cubic PuCo₂ in Fd3̄m, cubic by MACE-MPA-0 (machine-learned potential) => volume 14.9 Å³ per atom [lab value: volume 14.55 Å³/atom (diffraction)]
trigonal HfPt₂Se₃Te₃ in P3m1, trigonal by HSE06+D3(BJ) => volume 22.5 Å³ per atom
orthorhombic Hf₅ZrC₂P₂ in Amm2, orthorhombic, (100) plane strained biaxially by +3% by GGA-PBEsol => volume 16.3 Å³ per atom
hexagonal CePt₂Zn₃ in P6/mmm, hexagonal, (0001) plane strained biaxially by -1% by MACE-MPA-0 (machine-learned potential) => volume 17.6 Å³ per atom
hexagonal LaYNi₄Ga₂ in P6̄m2, hexagonal by GGA-PBEsol => volume 16.7 Å³ per atom
tetragonal MnFeCoNi in I4̄m2, tetragonal by GGA-PBEsol => volume 10.4 Å³ per atom
AgZn5 in Cmmm, -2.25% uniaxial strain along [010] by r²SCAN => volume 14.6 Å³ per atom
rhombohedral K₂InYI₆ in R3, rhombohedral by r²SCAN => volume 47.1 Å³ per atom
Pr2Zr2O5S2 in I4/mmm by GGA-PBEsol => volume 17.0 Å³ per atom
orthorhombic Mg₂Cd₃S₃Se₂ in Imm2, orthorhombic, -1% axial strain in the [001] direction by r²SCAN => volume 25.5 Å³ per atom
KCdCO3H in P-6m2 by SCAN => volume 13.2 Å³ per atom
monoclinic CdSiO₃ by PET-OMat-S+D3(BJ) (machine-learned potential) => volume 13.0 Å³ per atom [lab value: volume 12.62 Å³/atom (293 K, diffraction)]
monoclinic SbAlPAs in Cm, monoclinic by GGA-PBEsol => volume 23.5 Å³ per atom
Ag4SnSiS2Te4 in Cm by GGA-PBEsol => volume 27.3 Å³ per atom
monoclinic Ba₂Mo₃O₈ in C2/m, monoclinic by PET-OMat-S (machine-learned potential) => volume 16.3 Å³ per atom
monoclinic Ta₆Te in C2/c, monoclinic by HISS => volume 19.4 Å³ per atom
tetragonal Ti₄RhCo₃ in P4/mmm, tetragonal by GGA-PBEsol => volume 13.1 Å³ per atom
orthorhombic Sc₆Ru₃Ir₂ in Immm, orthorhombic by LDA => volume 16.8 Å³ per atom
tetragonal Np₂Te₅ in P4₂/nmc, tetragonal, +0.5% axial strain in the [110] direction by r²SCAN => volume 30.1 Å³ per atom
monoclinic Sn₂TiSe₃Te₃ in Cm, monoclinic by rev-vdW-DF2 => volume 28.2 Å³ per atom
As4Se5 in P21/m by r2SCAN+D3(BJ) => volume 27.8 Å³ per atom
rhombohedral HfVCSi in R3m, rhombohedral by r²SCAN => volume 13.6 Å³ per atom
monoclinic Zn₂Ge₂Sb₃P in C2, monoclinic by MACE-MPA-0 (machine-learned potential) => volume 26.7 Å³ per atom
rhombohedral V₄Cr in R3̄m, rhombohedral, -1% axial strain in the [0001] direction by BEEF-vdW => volume 13.0 Å³ per atom
rhombohedral PtGa in R3̄m, rhombohedral by rev-vdW-DF2 => volume 17.5 Å³ per atom
rhombohedral ScCoF₆ in R3̄, rhombohedral by GGA-PBEsol => volume 13.8 Å³ per atom
cubic LiNbRhTl in F4̄3m, cubic by r²SCAN => volume 16.1 Å³ per atom
trigonal VMoSiC₃ in P3m1, trigonal by mBEEF => volume 11.4 Å³ per atom
cubic InS in Fm3̄m, cubic, external pressure of 1.5 GPa by MACE-MPA-0 (machine-learned potential) => volume 22.1 Å³ per atom [lab value: InS (Pnnm) at ambient pressure: volume 23.29 Å³/atom (diffraction)]
hcp Kr in P6₃/mmc, hexagonal, external pressure of 1.5 GPa by HSE06+D3 => volume 40.2 Å³ per atom
TaPd6Al in P4/mmm by GGA-PBEsol => volume 14.6 Å³ per atom
cubic MnPtPdCu in F4̄3m, cubic by HSE (remark: not the ground state) => volume 14.4 Å³ per atom